Computed values

CuTa3(111) slab (space group Pm-3m, No. 221), 4.6 Å thick
functional: DFT (PBEsol)
surface energy per unit area: 2.52 J/m2

AlCoCu (space group I4mm, No. 107)
functional: MACE-MPA-0 (machine-learned potential)
E_form: -0.21 eV per atom

alpha-SnSe (space group Pnma), sheet, 1 layer
functional: DFT-LDA
ionization potential (IP): 4.58 eV
experimental value: SnSe (orthorhombic (GeS-type, Pnma)): ionisation energy 4.92 eV ((100) face, XPS secondary cut-off)

cubic Rb2Se(110) slab, 17.2 Å thick
functional: DFT (PBE)
electron affinity χ: 1.83 eV

Pb3SSeTe (space group P3m1, No. 156)
functional: MACE-MPA-0 (machine-learned potential)
volume: 30.9 Å³/atom

MoNbSe4 (space group P-6m2, No. 187), bismuth dopant on a selenium site (Bi_{Se}) (next to 3 Mo), 6.25% Bi substitution
functional: r2SCAN+D3(BJ)
remark: doubtful
density of states within about 0.4 eV of the Fermi energy: 0.493 states/eV per atom

rock-salt LaAs (space group Fm-3m), (001) surface, 9.2 Å film
functional: DFT (r2SCAN)
calculated minimum direct band gap: 0.158 eV

Sn3GeO8 (space group I-42m)
functional: DFT (PBE)
E_form: -1.50 eV per atom

ILiO4 (space group I41/a, No. 88), nanosheet, layer count 2
functional: PBE0@PBE
electron affinity χ: 5.28 eV

BO4Sb (space group I-4, No. 82)
functional: DFT-LDA
remark: doubtful: it includes the strain energy of another functional's geometry
E_form: -1.91 eV per atom

rock-salt HfN, neutral interstitial nitrogen (N_{i}), 32-site supercell, μ_N at the N-rich limit
functional: DFT (r2SCAN)
remark: doubtful: it includes the strain energy of another functional's geometry
E_f: 1.94 eV

Sc8InGaAl2N12 (space group P-1)
functional: DFT (PBE)
harmonic mean of the directional hole effective masses: 0.693 m0
G_VRH: 126.3 GPa
polycrystalline Young's modulus (Hill): 313.2 GPa
highest Γ-point phonon frequency of the simulation cell: 685.2 cm^-1
Sc4InAlN6–Sc4GaAlN6 mixing energy (C2/m endmembers as reference): 5.025 meV per atom
Hill-averaged Poisson ratio: 0.240

MnO4V(100) slab (space group Pmn21, No. 31), 8.6 Å thick
functional: DFT (PBE)
surface energy per unit area: 0.56 J/m2

Al4Ba, film, in (100) orientation,, thickness ~9 Å, In replacing the outermost Al atoms
functional: DFT (PBE)
calculated bandgap energy: 0.00 eV

HfSnO4 (space group Cmmm), (010) surface, 13.7 Å film
functional: DFT (PBEsol)
calculated minimum direct band gap: 1.880 eV

Sb2Se3 (space group Pnma, No. 62)
functional: PET-MAD-S 1.6+D3(BJ) (machine-learned potential)
volume: 27.9 Å³/atom
experimental value: volume 26.92 Å³/atom (diffraction)